Computed values

[LDA] Fe2SiO4 (space group Pnma): lattice parameter along the a axis = 9.743 Å, b = 5.700 Å, c-axis length = 4.970 Å [observed: a = 4.821, b = 10.479, c = 6.091 Å (olivine, 300 K, Pbnm setting, neutron powder diffraction, on the paper's own axes)]
[vdW-DF-cx] Ni (space group #225): volume per atom = 10.5 Å3/atom [observed: volume = 10.94 Å³/atom (diffraction)]
[HSE06] rock-salt KBr: calculated minimum direct energy gap = 5.52 eV [observed: band gap = 7.4 eV]
[BEEF-vdW] B2 CoAl: incompressibility = 178 GPa [observed: bulk modulus = 162 GPa (CsCl type)]
[PET-OMat, Reuss's bound at 300 K, on a structure that the potential relaxed and DFT didn't] CaSnO3 (space group #62): incompressibility = 134 GPa [observed: bulk modulus = 162.6 GPa (single crystal, single-crystal X-ray diffraction under pressure)]
[LC-ωPBE] Tb4GaSbS9 (space group #41), on the r2SCAN structure (remark: 4f levels left out): calculated minimum direct energy gap = 7.95 eV [observed: band gap = 2.44 eV (orthorhombic)]
[BLYP] eskolaite (Cr2O3): static dielectric constant ε_0 = 15.5 [observed: static permittivity = 11.9]
[r2SCAN0] β-RuP4: calculated minimum direct energy gap = 3.00 eV [observed: band gap = 0.64 eV (h, triclinic, powder, 400 to 550 K, thermal gap, twice the resistivity activation energy, resistivity vs temperature)]
[HSE06] LuMnO3 (space group #185): formation enthalpy = -2.85 eV per atom
[vdW-DF-cx] EuIr2Si2 (space group I4/mmm): magnetization M = 1.34 μB per atom
[r2SCAN+rVV10, Reuss's bound, as under hydrostatic pressure] AgAuTe4 (space group #13): incompressibility = 35 GPa [observed: bulk modulus = 41.1 GPa (low-pressure monoclinic P2/c, single crystal, 300 K, high-pressure XRD)]
[r2SCAN+D4] α-MnSO4: volume per atom = 11.9 Å3/atom [observed: volume = 12.09 Å³/atom (diffraction)]
[r²SCAN] BaNd2ZnO5 (space group #140), on the r2SCAN+D4 structure: ε_∞ = 4.45
[r2SCAN0] LiBa4Ga5Se12 (space group P-421c), on the r2SCAN+rVV10 structure: calculated minimum direct energy gap = 3.92 eV
[PBEsol] perite (PbBiO2Cl): calculated minimum direct energy gap = 1.99 eV [observed: optical gap = 2.45 eV (at an unstated temperature, by diffuse reflectance, on a powder)]
[PBE] γ′-Fe4N (space group Pm-3m): spin magnetic moment μ_S on the iron atom = 2.99 μ_B [observed: ordered moment = 3 μB (perovskite type, for Fe, Fe(e) site)]